DFT results

[PBEsol] Pb2SSe [R-3m]: calculated smallest direct gap = 0.360 eV; vs experimental value: PbS0.5Se0.5 (alloy, Fm-3m): band gap 0.33 eV (300 K)
[PET-OMat-S (machine-learned potential)] WTi2VO8 [C2/m] (remark: without LO-TO splitting): highest optical phonon frequency at Γ = 765 cm-1
[PBE] SiGe [P21/m]: volume per atom = 22 Å³/atom
[HSE03] Bi2OSCl2 [P-4m2]: calculated smallest direct gap = 2.193 eV
[PET-OMat-S (machine-learned potential)] ScPb2TaO6 [Amm2], -1% biaxial strain in the (001) plane (remark: without LO-TO splitting): highest optical phonon frequency at Γ = 745 cm-1; vs experimental value: unstrained ScPb2TaO6 (Fm-3m): highest zone-centre phonon 823 cm⁻¹ (single crystal, Raman scattering)
[PET-OMAD-S (machine-learned potential)] PtNiGeSi [Pm]: volume per atom = 14 Å³/atom
[vdW-DF-cx] SnGeO4 [Pmn21]: direction-averaged hole mass mh (harmonic mean) = 1.995 m0
[r2SCAN+D3(BJ)] GaTe, sheet (remark: without LO-TO splitting): highest optical phonon frequency at Γ = 294 cm-1
[PBE] Ga4PAs3 [I-42m]: electron effective mass = 0.03 m0; vs experimental value: GaP0.25As0.75 (alloy, F-43m): electron mass 0.15 m_e (5.7e+18 carriers per cm³, 300 K, n-type, reflectivity and Faraday rotation)
[PBE] Ni2HgSi [P4/mmm], at 16 GPa: volume per atom = 12 Å³/atom
[PBE+U] Rb3MnF6 [I4/mmm]: total magnetic moment per atom = 0.4 μB per atom
[r²SCAN] AgMnV2O6 [Cmcm]: total magnetic moment per atom = 0.6 μB per atom